Simulation summary

We ran r²SCAN on LiCuHgSiS4 (space group I-4) and found that its average electron effective mass is 0.24 mₑ.
When CH4 (space group C2/c) (at 8 GPa) is calculated with HSE06+D3, the theoretical VBM–CBM gap is 9.93 eV.
When Ga2N (space group P6_3mc) is calculated with LDA, the density of states within about 0.2 eV of the Fermi energy is 0.148 states/eV per atom.
We ran PBEsol0 on MgHgS2 (space group R3m) (at 2 GPa) and found that its theoretical VBM–CBM gap is 2.36 eV.
When MgAgZn2 (space group Cmmm) is calculated with r²SCAN+D4, the density of states within about 0.2 eV of the Fermi energy is 0.269 states/eV per atom and the average band velocity magnitude at E_F is 11.09 10⁵ m/s.
When WZnAl2 (space group I-4m2) (pressurized to 15 GPa) is calculated with PET-MAD-S 1.6 (machine-learned potential), the lowest zone-center optical phonon frequency (negative if imaginary) is 169.5 cm^-1.
We ran PBEsol on CoPtF6 (space group R-3) (pressurized to 3 GPa) and found that its largest local magnetic moment (spin contribution) is 2.581 μ_B.
We ran PET-OMAD-S (machine-learned potential) on AgIn3As2Se2 (space group P-4m2) and found that its volume per atom is 27.8 Å³/atom.
We ran MACE-MPA-0 (machine-learned potential) on Sc8Zr2LiZn (space group I4/mmm) and found that its ΔH_f is -0.02 eV per atom.
When MgGeP2O8 (space group C2/m) (under uniaxial strain of +1% in the [001] direction) is calculated with r²SCAN+D3(BJ), the volume per atom is 10.4 Å³/atom.
We ran PBEsol on In2Al2PSb3 (space group R3m) and found that its lowest zone-center optical phonon frequency (negative if imaginary) is 30.53 cm^-1.
When Cd4HgTe5 (space group R3m) (pressurized to 8 GPa) is calculated with PBEsol, the volume per atom is 29.8 Å³/atom.
We ran r²SCAN+D3(BJ) on Ba2Cd2O2SeTe (space group P3m1) (same cell size and shape as Ba2Zn2O2SeTe) and found that its theoretical direct gap E_g,dir is 1.518 eV.
We ran optB88-vdW on TaTiVCu (space group Ama2) and found that its volume per atom is 15.0 Å³/atom.
We ran MS2 on Hf5Pt3 (space group P-4m2) and found that its density of states within about 0.2 eV of the Fermi energy is 0.719 states/eV per atom.
When tetrarooseveltite (BiAsO4) (-1.5% biaxial strain parallel to (110)) is calculated with r²SCAN, the volume per atom is 12.5 Å³/atom. Experimentally, unstrained BiAsO4 (I41/a) has a volume of 12.58 Å³/atom (diffraction).
When CsYZnSe3 (space group Cmcm) is calculated with PET-OMAD-S (machine-learned potential), the ΔH_f is -1.43 eV per atom.
We ran r²SCAN+D3(BJ)-ATM on cubic spinel Zn2GeO4 (space group Fd-3m) and found that its mean electronic dielectric constant ε_∞ is 4.111, its isotropically averaged refractive index n(λ → ∞) is 2.028 and its linear birefringence (e-ray index minus o-ray index) is 0.000. Experiment gives Zn2GeO4 (R-3) a refractive index of 1.769 (at 589 nm, middle principal value).
We ran r²SCAN on MoS2 (space group P4_2/mnm) and found that its density of states within about 0.2 eV of the Fermi energy is 0.604 states/eV per atom.
We ran MACE-MPA-0 (machine-learned potential) on W5Fe (space group P4/mmm) and found that its bulk modulus is 323 GPa.
When Ti2AgAl3 (space group P3m1) is calculated with HSE06, the elastic constant C33 is 236.6 GPa, the elastic constant C44 is 43.59 GPa, the ν_H is 0.311, the polycrystalline longitudinal sound velocity is 5.906 km s⁻¹, the polycrystalline transverse sound velocity is 3.095 km s⁻¹ and the θ_D from the mean sound velocity is 402.2 K.
We ran r²SCAN+rVV10+SOC on CdPtIn (space group F-43m) and found that its density of states within about 0.4 eV of the Fermi energy is 0.408 states/eV per atom.
When K4IBrCl2F4 (space group Amm2) (-3% biaxial strain parallel to (001)) is calculated with HSE06, the theoretical direct gap E_g,dir is 3.297 eV.
When Pb4SnS3Se2 (space group Imm2) (-1% biaxial strain parallel to (100)) is calculated with r²SCAN, the d_max from Se to its first coordination shell is 3.083 Å and the relative change in the (100) interplanar spacing is 0.753 %.
When Y2TeS (space group P6_3/mmc) is calculated with PET-MAD-S 1.6 (machine-learned potential), the shear modulus (VRH average) is 42.88 GPa, the Hill-averaged Young's modulus is 107.0 GPa, the elastic constant C11 is 113.5 GPa, the elastic constant C12 is 43.01 GPa, the elastic constant C13 is 51.30 GPa and the elastic constant C33 is 119.6 GPa.
When NaCuSe (space group P-6m2) is calculated with vdW-DF (remark: doubtful: the gap is so narrow that the bands may be crossed or inverted), the theoretical VBM–CBM gap is 0.03 eV.
When Ca3AsF3 (space group P2_1/m) is calculated with GAM (remark: doubtful), the hole effective mass m_h* harmonically averaged over directions is 0.856 mₑ.
When V3Ir5 (space group Amm2) is calculated with r²SCAN, the ΔH_f is -0.54 eV per atom.
We ran LDA on WVC2 (space group Pmm2) and found that its theoretical VBM–CBM gap is 0.00 eV.
We ran LDA on In2Ga2SbAs3 (space group P3m1) and found that its density of states within about 0.2 eV of the Fermi energy is 0.032 states/eV per atom.
When Sc4Se3S (space group Pm-3m) is calculated with LDA, the bulk modulus is 103 GPa.
When LaLuAg2O2 (space group Imma) is calculated with r²SCAN, the volume per atom is 19.5 Å³/atom.